{"compound": "ordered In0.5Ga0.5Te", "system": "two-dimensional (2D) nanosheet", "method": "DFT-r2SCAN", "remark": "doubtful", "effective mass of electrons [m_0]": 0.14}
{"compound": "orthorhombic NbWSi4 (niobium tungsten silicide)", "space_group": "Amm2, no. 38", "method": "DFT-PBE", "electronic density of states near the Fermi level (within about 0.2 eV) [states/eV per atom]": 0.601}
{"compound": "tetragonal LiNi2InF8 (lithium nickel indium fluoride)", "space_group": "I422, no. 97", "method": "DFT-PBE", "effective mass of electrons [m_0]": 5.14}
{"compound": "monoclinic Hf-Pt-Zn compound Hf4PtZn", "space_group": "C2/m, no. 12", "method": "DFT-r2SCAN", "mean atomic volume [Å³/atom]": 19.3}
{"compound": "cubic elemental selenium", "space_group": "Pm-3m, no. 221", "method": "DFT-r2SCAN", "mean atomic volume [Å³/atom]": 22.3, "measured": "Se (P21/c): volume = 28.47 Å³/atom (173 K, diffraction)"}
{"compound": "WC-type tantalum(IV) carbide", "method": "DFT-PBEsol", "mean atomic volume [Å³/atom]": 11.3, "measured": "TaC (Fm-3m): volume = 11.04 Å³/atom (diffraction)"}
{"compound": "tetragonal Sr2HfSnO6 (strontium hafnium tin oxide)", "space_group": "I4/m, no. 87", "method": "DFT-r2SCAN", "effective mass of electrons [m_0]": 0.40}
{"compound": "hexagonal AlBNP", "space_group": "P-6m2, no. 187", "system": "constrained to the GaBNP lattice", "method": "rVV10", "effective mass of electrons [m_0]": 0.25}